DFT results

| formula | symmetry | method | E_f [eV atom⁻¹] | lab value |
|---|---|---|---|---|
| tetragonal Ca1 H4 K1 Pd2 | P4/mmm, #123 | r2SCAN | -0.47 | - |
| trigonal C1 Pb2 Zr2 | P-3m1, #164 | r2SCAN+rVV10 | -0.51 | - |
| anhydrite II (CaSO4) | - | r2SCAN | -2.39 | formation enthalpy = -1432.7 kJ/mol (298 K) |
| tetragonal Br2 Cs2 I2 Mg1 | I4/mmm, #139 | r2SCAN+rVV10 | -1.77 | - |
| trigonal Ca1 Ga2 O2 Se2 | P-3m1, #164 | r2SCAN+rVV10 | -1.81 | - |
| lautite (CuAsS) | - | r2SCAN+D4 | -0.24 | formation enthalpy = -64.11 kJ/mol (298 K, EMF with Cu+ solid electrolyte) |
| orthorhombic Al1 O4 Sb1 | Pnc2, #30 | HSE06 | -2.11 | - |
| tetragonal I1 Lu1 O1 | P4/nmm, #129 | vdW-DF3-opt2 | -2.76 | - |